MnSiN2 (Pna21) was studied in HSE06, where its calculated bandgap equals 3.87 eV. Experimentally, MnSiN2 (Pna21) has a band gap of 3.5 eV (powder, diffuse reflectance).